AlScO3 (space group P3m1) by WC -> effective mass of electrons 0.44 m_0
Pb2AlNbO6 (space group Pmm2, no. 25), +1.5% equibiaxial strain in (001), other strain components zero by LDA -> mean nearest-neighbour distance 2.043 angstrom, shortest Al–neighbor distance in the first coordination shell 1.926 angstrom, longest Al–X distance (X = first-shell neighbor) 2.007 angstrom
CLYC (CLYC) by vdW-DF-C09 -> calculated bandgap energy 4.8 eV; vs experiment: band gap 7.5 eV (estimate from optical spectroscopy)
Zr3Cu4Ge2 (space group P-62m, no. 189) by PBEsol -> near-Fermi-level density of states (DOS, window half-width ≈ 0.2 eV) 0.365 states/eV per atom
LaTaO4 (space group P2/c) by r2SCAN -> atomic volume 14 Å3/atom; vs experiment: LaTaO4 (Cmc21): volume 13.61 Å³/atom (diffraction)
Ti2Ag (space group I4/mmm, no. 139), P = 4.5 GPa by LDA -> atomic volume 16 Å3/atom
NaCsGeH6 (space group F-43m) by PBEsol -> elastic tensor component C44 14.12 GPa, isotropic Poisson ratio (VRH) 0.273, isotropic aggregate V_P 3.562 km/s, speed of sound (shear waves, polycrystal) 1.991 km/s, Debye temperature derived from elastic moduli 266.2 K
ZrMoN2 (space group P-6m2, no. 187), +2% equibiaxial strain in (10-10), other strain components zero by r2SCAN+rVV10 -> near-Fermi-level density of states (DOS, window half-width ≈ 0.2 eV) 0.302 states/eV per atom
HfMoPt8 (space group P-1), +2.4% uniaxial strain along [001] by PBEsol -> longest Mo–X distance (X = first-shell neighbor) 2.819 angstrom, average lateral strain -0.763 %
Sn2SSe3 (space group P-3m1, no. 164), P-3m1 chemical order, 25% hetero-pairs by PBE+rVV10L (remark: doubtful: it includes the strain energy of another functional's geometry) -> E − E(P3m1 ordering) 0.149 meV/atom
PdNi3Si4 (space group Pm), +1% uniaxial strain along [001] by GFN1-xTB (tight binding) (remark: doubtful: it relaxed to a cell whose proportions differ from the given one's by over 8%) -> atomic volume 14 Å3/atom
Ti2MoC2Si (space group P63mc, no. 186) by LAK -> near-Fermi-level density of states (DOS, window half-width ≈ 0.4 eV) 0.317 states/eV per atom
MoPt2Si3 (space group Pmc21, no. 26) by PBEsol -> near-Fermi-level density of states (DOS, window half-width ≈ 0.4 eV) 0.214 states/eV per atom
CoPt5Ge5 (space group P21/m) by PBE -> heat of formation -0.4 eV atom⁻¹
W2Mo2Ge3Si5 (space group Pm, no. 6) by SCAN -> near-Fermi-level density of states (DOS, window half-width ≈ 0.4 eV) 0.122 states/eV per atom
NaY2FeO6 (space group R-3), -1.5% uniaxial strain along [0001] by r2SCAN -> average lateral strain 0.146 %
TiGeO4 (space group Pmmm, no. 47) by GLLB-SC -> directional harmonic mean hole mass ⟨1/m_h*⟩⁻¹ 2.563 m_0
AgLaTiO4 (space group I4mm, no. 107) by PBEsol (remark: doubtful) -> directional harmonic mean hole mass ⟨1/m_h*⟩⁻¹ 1.548 m_0
Ga2PSb (space group P3m1, no. 156) by BLYP -> near-Fermi-level density of states (DOS, window half-width ≈ 0.2 eV) 0.069 states/eV per atom
BiCuSeO (space group P4/nmm, no. 129), -3% equibiaxial strain in (110), other strain components zero by vdW-DF -> calculated bandgap energy 0.4 eV; vs experiment: unstrained BiCuSeO (tetragonal ZrCuSiAs type, P4/nmm): band gap 0.8 eV (powder, 300 K, UV-Vis diffuse reflectance)
K4ZnP2 (space group R-3m, no. 166) by HSE06@PBE -> calculated bandgap energy 1.6 eV
PbSi3C2Ge2 (space group P3m1, no. 156) by r2SCAN (remark: doubtful: the k-mesh, or the interpolation on it, may be too coarse) -> near-Fermi-level density of states (DOS, window half-width ≈ 0.2 eV) 0.153 states/eV per atom
β-Bi2Pd, -3.6% uniaxial deformation along [110] by r2SCAN+rVV10 -> near-Fermi-level density of states (DOS, window half-width ≈ 0.2 eV) 0.400 states/eV per atom, Fermi-surface average of v_F 8.816 10⁵ m/s, uniaxial stress σ (positive in tension) -1.720 GPa
cubic calcium hafnate by r2SCAN (remark: doubtful) -> directional harmonic mean hole mass ⟨1/m_h*⟩⁻¹ 1.912 m_0
NbW2MoSe8 (space group Pmm2, no. 25), -1.5% uniaxial deformation along [001] by PBE+D3(BJ) -> strain energy 2.537 meV/atom, uniaxial stress σ (positive in tension) -2.710 GPa
SnGeSi5C5 (space group Cm, no. 8), -2% (001) biaxial strain by r2SCAN -> lattice parameter a 16.37 angstrom, lattice parameter b 2.911 angstrom, unit-cell edge length c 10.19 angstrom, density 3.328 g cm⁻³, mean nearest-neighbour distance 1.846 angstrom, shortest Si–neighbor distance in the first coordination shell 1.730 angstrom
GaAl3As4 (space group Amm2, no. 38), -3% uniaxial deformation along [100] by r2SCAN+D3(BJ)-ATM -> strain energy 8.138 meV/atom, uniaxial stress σ (positive in tension) -3.890 GPa
Zn4SSe2Te (space group I-4) by PET-OMAD-S (machine-learned potential) -> lowest optical-branch frequency at the BZ center (negative for an imaginary mode) 63.87 cm-1
CdZn2O3 (space group P3m1, no. 156) by PBE0@PBE -> calculated smallest direct gap 2.084 eV
Hf3ZrO8 (space group Pmm2, no. 25) by PBEsol (remark: doubtful: the result may have an error that comes from the set-up or the analysis) -> effective mass of electrons 0.95 m_0
TaNbV2O10 (space group Pm, no. 6), +2.4% (100) biaxial strain by PET-OMAD-S (machine-learned potential) -> atomic volume 13 Å3/atom
Ga3Al3As5P (space group P3m1) by PET-OMat-S (machine-learned potential) -> lowest optical-branch frequency at the BZ center (negative for an imaginary mode) 41.67 cm-1